Calculated properties

thallium bismuth telluride (R3m)
functional: r2SCAN+rVV10
volume: 35 Å^3/atom

Na2ThP2 (sodium thorium phosphide) (P-3m1), under uniaxial strain of +1.5% in the [0001] direction
functional: DFT (r2SCAN)
mean lateral strain ε_lat: -0.289 %

LaMn2Ga2 (I4/mmm)
functional: DFT (r2SCAN)
remark: not the ground state
mass density: 6.261 g cm⁻³
mean distance to the closest neighbouring atom: 2.743 angstrom
a: 4.315 angstrom
unit cell dimension c: 11.06 angstrom
mean Mn-site bond distance (CN = 4): 2.598 angstrom

potassium nitrate (Pmmn)
functional: DFT (PBEsol)
calculated electronic band gap: 3.0 eV

GaAl3BP5 (R3m), (0001)-plane biaxial strain: -2%
functional: DFT (r2SCAN)
a: 3.675 angstrom
unit cell dimension c: 46.66 angstrom
mass density: 2.888 g cm⁻³
mean distance to the closest neighbouring atom: 2.224 angstrom
smallest first-neighbour distance of phosphorus: 1.961 angstrom
longest P–X distance (X = first-shell neighbor): 2.373 angstrom

BaSrMgMoO6 (F-43m)
functional: DFT (PBEsol)
electron effective mass m*: 1.02 m₀

TiRhCuGa (F-43m)
functional: DFT (PBEsol)
calculated electronic band gap: 0.0 eV

BiSbSTe2 (Cm)
functional: rVV10
remark: doubtful: the gap is so narrow that the bands may be inverted
direction-averaged hole mass m_h (harmonic mean): 0.192 m₀

Hg3ZnS2Te2 (Pmm2)
functional: DFT (r2SCAN)
calculated electronic band gap: 0.0 eV

Cu2AlGaS2Se2 (C2)
functional: Hartree-Fock
ω_max(Γ) of the simulation cell: 431.2 cm^-1
ΔE_mix vs. I212121 CuAlSSe and I212121 CuGaSSe: 0.526 meV per atom

AgGaGeSe4 (I-4)
functional: vdW-DF-C09
volume: 25 Å^3/atom

Ge3SnO8 (Pmmm)
functional: hybrid DFT (HSE06)
calculated electronic band gap: 3.1 eV

Be4SO3 (Amm2)
functional: DFT (PBEsol)
electron effective mass m*: 0.50 m₀

CdHg4STe4 (Imm2)
functional: PET-MAD-S 1.6 (machine-learned potential)
minimum optical phonon frequency ω_min at the Γ point (imaginary modes negative): 18.64 cm^-1

Tl3BiSe4 (thallium bismuth selenide) (I4/mmm)
functional: PET-MAD-S 1.6 (machine-learned potential)
E_form: -0.4 eV/atom

FePdPt2 intermetallic (P4/mmm)
functional: PET-OMat-S (machine-learned potential)
B_0: 183 GPa

Bi2OSe2 (C2/m)
functional: r2SCAN+rVV10
calculated minimum direct energy gap: 1.185 eV

Ga2CS (P-4m2)
functional: DFT (PBEsol)
B_0: 113 GPa

In4P3Sb (Pmm2)
functional: DFT (r2SCAN)
calculated electronic band gap: 0.3 eV

BaNiZnAl2 intermetallic (I4mm)
functional: DFT (r2SCAN)
remark: without LO-TO splitting
highest-frequency Γ mode without LO–TO splitting: 282 cm^-1

Li2CdSnTe3Se (Cm)
functional: MACE-MPA-0 (machine-learned potential)
E_form: -0.6 eV/atom

RhSn2 intermetallic (I4/mcm), (110)-plane biaxial strain: +1%
functional: DFT (PBEsol)
volume: 20 Å^3/atom
expt.: unstrained RhSn2 (I4/mcm): volume 19.25 Å³/atom (diffraction)

Mg2ScTaO6 (R3), +1.5% biaxial strain in the (0001) plane
functional: HSE06+BSE
exciton binding energy (lowest direct state): 1.095 eV
spectral position of the lowest-energy bright exciton: 5.110 eV
BSE refractive index at 589 nm: 2.126

GaAl2BAs4 (P3m1)
functional: DFT (r2SCAN)
calculated minimum direct energy gap: 0.346 eV